[GGA-PBEsol] tetragonal NaCuO in P4/mmm, tetragonal: energy of formation = -0.9 eV per atom
[GGA-PBE] tetragonal PtCoNi6 in P4/mmm, tetragonal: density of states within about 0.2 eV of the Fermi level = 1.442 states/eV per atom, spin polarisation near the Fermi level = -72.35 %, largest spin moment on one atom = 1.778 μB
[GGA-PBEsol] monoclinic PtSTe in Cm, monoclinic: energy of formation = -0.3 eV per atom
[r²SCAN] C15 ScAl2 in Fd-3m, cubic: density of states within about 0.2 eV of the Fermi level = 0.556 states/eV per atom
[GGA-PBE] tetragonal VNbMo2O10 in P4mm, tetragonal: lattice constant a = 6.801 Å, density = 4.002 g/cm³, mean distance to the nearest neighbour = 1.750 Å
[GGA-PBEsol] β-Si3N4, -2.4% biaxial strain in the (0001) plane (remark: without LO-TO splitting): top optical phonon = 1076 cm⁻¹ [observed: unstrained Si3N4 (beta, P63/m): highest zone-centre phonon 1045 cm⁻¹ (ceramic, 300 K, micro-Raman)]
[GW (G₀W₀@PBE)] GeSiO4 in P63: calculated smallest direct gap = 7.497 eV
[GW (G₀W₀@PBE)] orthorhombic SnSiO4 in Cmmm, orthorhombic, +1.6% biaxial strain in the (001) plane: calculated band gap = 3.9 eV
[GGA-PBE] monoclinic NbVW2 in P2/m, monoclinic, -2.4% uniaxial strain along [010]: volume = 16 Å³ per atom
[GGA-PBEsol] tetragonal Li2SrSnS4 in I-42m, tetragonal, +2.4% uniaxial strain along [100], other dimensions held: lowest optical phonon at the zone centre (negative if imaginary) = 91.63 cm⁻¹, mean electronic relative permittivity = 5.304, long-wavelength refractive index (mean over directions) = 2.303
[GGA-PBEsol] hexagonal Mn2AlSb3 in P-6m2, hexagonal, at 9 GPa: lattice constant a = 4.132 Å, lattice constant c = 7.136 Å, density = 7.902 g/cm³, mean distance to the nearest neighbour = 2.455 Å, mean distance from the Sb site to its first shell of neighbours = 2.811 Å
[GGA-PBEsol] cubic YPb3 in Pm-3m, cubic (remark: without LO-TO splitting): top optical phonon = 124 cm⁻¹